PdNi2Al (space group P4/mmm, #123), -1.5% uniaxial strain along [001] | hybrid DFT (HSE06) | calculated band gap E_g: 0.00 eV
Ag2GaAlS4 (space group I-4, #82) | DFT-PBEsol | single-crystal elastic constant C13: 63.84 GPa | single-crystal elastic constant C33: 86.93 GPa | single-crystal elastic constant C44: 26.28 GPa | Hill-averaged Poisson ratio: 0.367 | longitudinal sound speed in the polycrystalline material: 4.823 km s⁻¹ | shear sound speed (polycrystalline): 2.212 km s⁻¹
zirconium silicon sulfide (space group P4/nmm, #129) | DFT (r2SCAN) | compression modulus: 131 GPa [lab value: bulk modulus 141 GPa (tetragonal PbFCl-type, high-pressure synchrotron XRD)]
Ag8Al (space group I4/mmm, #139), +3% biaxial strain in the (110) plane, other dimensions held | DFT (r2SCAN) | calculated band gap E_g: 0.00 eV
K2Li4BiAs (space group Pmm2) | MS2 | electron effective mass m*: 0.19 m₀
Cs2Ac2SeS3 (space group Pm, #6) | DFT-PBEsol | static dielectric constant ε_0: 12.4
ordered In0.8Al0.2As (space group Imm2, #44) | PET-MAD-S 1.6 (machine-learned potential) | minimum optical phonon frequency ω_min at the Γ point (imaginary modes negative): 46.28 cm^-1 | mean κ_lat (T = 300 K): 13.77 W m-1 K-1 | κ_l,avg (300 K, no isotope scattering): 13.79 W m-1 K-1
nickel germanate (space group Fd-3m, #227), at 16 GPa | MS-B86bl | largest single-site spin moment (m_max): 1.640 Bohr magnetons [lab value: Ni2GeO4 (cubic, Fd-3m) at ambient pressure: ordered moment 2.2 μB (for Ni, 4.2 K)]
Ta3Ti3N4 (space group P4mm) | PET-OMat-S (machine-learned potential) | compression modulus: 238 GPa
ZrMoP (space group P-62m, #189) | DFT (r2SCAN) | DOS within ~0.2 eV of E_F: 0.395 states/eV per atom
TiNb3Mo2C3 (space group P3m1, #156) | DFT (LDA) | DOS within ~0.2 eV of E_F: 0.539 states/eV per atom
TiInSi (space group Cmcm, #63) | r2SCAN+SOC | average volume per atom: 17.4 A^3/atom
Ag2GeTe2S (space group Cmc21, #36), at 3 GPa | hybrid DFT (HSE06) | calculated E_g (direct): 1.072 eV
NbFePt2 (space group P4/mmm, #123) | LDA (VWN) | net magnetization: 0.24 μB per atom
Sr2Ca4TeS5 (space group C2, #5) | r2SCAN+D3(BJ) | average ε_∞: 4.730 | direction-averaged n(0): 2.175
calcium thiogallate (space group Cccm, #66) | DFT (r2SCAN) | calculated band gap E_g: 3.06 eV [lab value: CaGa2S4 (orthorhombic, Fddd): band gap 4.2 eV]
InGa5P3As3 (space group P3m1) | DFT-PBEsol | elastic Debye temperature θ_D: 349.0 K
Na2CdZrO4 (space group I-4, #82) | DFT (r2SCAN) | minimum optical phonon frequency ω_min at the Γ point (imaginary modes negative): 122.4 cm^-1
In2IClBr4 (space group P1) | G0W0+BSE | binding energy of the lowest Q = 0 exciton: 0.974 eV | refractive index at 589 nm including excitonic effects: 2.120
VNO (space group I41md, #109) | hybrid DFT (HSE06) (remark: doubtful: it includes the strain energy of another functional's geometry) | formation energy per atom: -1.37 eV atom⁻¹
MnRhPtZn (space group F-43m, #216) | DFT (r2SCAN) | DOS within ~0.2 eV of E_F: 0.352 states/eV per atom | mean carrier speed at the Fermi energy: 5.456 10⁵ m/s | spin polarization near the Fermi level: 15.69 % | largest single-site spin moment (m_max): 3.975 Bohr magnetons
RuAl2 (space group Cmcm, #63) | DFT (r2SCAN) | compression modulus: 181 GPa
HfZn2 (space group P-3m1, #164) | hybrid DFT (HSE06) | formation energy per atom: -0.11 eV atom⁻¹
SnTaNbS4O2 (space group Cm, #8) | DFT (r2SCAN) | formation energy per atom: -1.47 eV atom⁻¹